We ran DFT-PBEsol on BaSr2Ti3O9 (P-3m1) and found that its mean atomic volume is 12.2 Å3/atom. We ran DFT-PBE on a neutral Te vacancy in PbSnSTe (R3m) (28-atom cell) (remark: doubtful) and found that its total spin magnetic moment of the cell is 0.328 μ_B and its largest local spin magnetic moment μ_spin is 0.016 μ_B. When LiMg2Pt (Fm-3m) is calculated with WC, the computed band gap is 0.00 eV. We ran HSE06@PBE on LiMgN (P42/mmc) and found that its computed minimum direct energy gap is 3.294 eV. In experiments on LiMgN (alloy, Fm-3m), the band gap is 3.3 eV. We ran DFT-PBEsol on MgCdZnO3 (Cm) and found that its conduction-band effective mass is 0.19 mₑ. We ran optB88-vdW on a two-dimensional crystal of TiSnS4 (C2/m) (N = 2 layers) (remark: doubtful) and found that its density of states N(E) averaged over approximately EF ± 0.2 eV is 0.194 states/eV per atom. We ran PBE+D3(BJ) on SnSb2Se2Te2 (R3m) and found that its lowest zone-center optical phonon frequency (negative if imaginary) is 36.59 cm⁻¹. When Zn2CdHg3S3Te3 (Cm) is calculated with PET-OMat-S (machine-learned potential), the polycrystalline shear modulus in the Voigt-Reuss-Hill approximation is 17.26 GPa, the E_VRH is 45.70 GPa, the maximum phonon frequency at Γ (simulation cell) is 276.3 cm⁻¹, the energy relative to the composition-weighted average of CdHgSTe and ZnHgSTe in their R3m forms is -0.668 meV atom⁻¹, the Poisson's ratio (Hill) is 0.324 and the longitudinal sound velocity vl (polycrystalline) is 3.252 km s⁻¹. We ran DFT (LDA) on luzonite-type In0.25Ga0.75P (P-43m) and found that its mean atomic volume is 21.1 Å3/atom. We ran DFT-PBEsol on iron substituting for silicon (site 2 of 3) in ordered Sn0.125Si0.375Ge0.5 (C2) (1 out of 12) and found that its a-axis lattice constant is 8.060 Å, its unit-cell edge length b is 22.39 Å, its unit cell dimension c is 5.614 Å, its average distance from the dopant site to its 4 nearest neighbors is 2.326 Å and its relative change in volume per atom is -0.656 %. We ran WC on the (11-20) surface of Zn4SSe2Te (P3m1) (10.0 Å film) (remark: doubtful: it includes the strain energy of another functional's geometry) and found that its surface energy per unit area is 0.27 J m⁻². We ran rev-vdW-DF2 on a sheet of FeCl3 (P312) (2 layers) and found that its ionization potential is 7.22 eV. When Ca2Si (Fm-3m) is calculated with DFT (LDA), the bulk modulus K is 42 GPa. When LaRhGe3 (I4mm) is calculated with rev-vdW-DF2, the density of states N(E) averaged over approximately EF ± 0.4 eV is 0.347 states/eV per atom. When a neutral potassium vacancy defect (12-fold site) in K3NbO8 (I-42m) (24-site supercell) is calculated with DFT (LDA), the total spin magnetic moment of the cell is 1 μ_B and the largest local spin magnetic moment μ_spin is 0.125 μ_B. When Ag9In2Sn (P-3m1) is calculated with SCAN, the density of states N(E) averaged over approximately EF ± 0.4 eV is 0.282 states/eV per atom. We ran HSE06@PBE on the (010) surface of GeSi2 (Imm2) (H-passivated thin film, t = 11.7 Å) and found that its ionization potential is 4.86 eV. When ordered Cd0.5Zn0.5ClBr (Cm) is calculated with DFT (LDA), the conduction-band effective mass is 0.27 mₑ. We ran HSE06@PBE on the (11-20) surface of Na2HCl (R-3m) (film thickness 5.6 Å) and found that its ionization potential is 5.35 eV. We ran vdW-DF2 on the (110) surface of iridium(IV) oxide (IrO2) (Pa-3) (film thickness 6.9 Å) (remark: doubtful: it includes the strain energy of another functional's geometry) and found that its surface energy per unit area is 2.00 J m⁻². When a sheet of PbCdTe2 (R3m) (2 layers) is calculated with DFT (LDA), the computed band gap is 0.60 eV. We ran DFT-HSE06 on Bi3Fe3S8 (R-3m) and found that its magnetization M is 0.93 μ_B/atom. When Sc substituting for Ti (next to 6 Se) in Ti2SSe3 (P3m1) (1 in 8) is calculated with PBE+D3(BJ), the ΔE_sub is -0.05 eV. We ran r2SCAN+SOC on the (10-11) surface of PdIr (R-3m) (film thickness 9.4 Å) and found that its density of states N(E) averaged over approximately EF ± 0.2 eV is 1.221 states/eV per atom.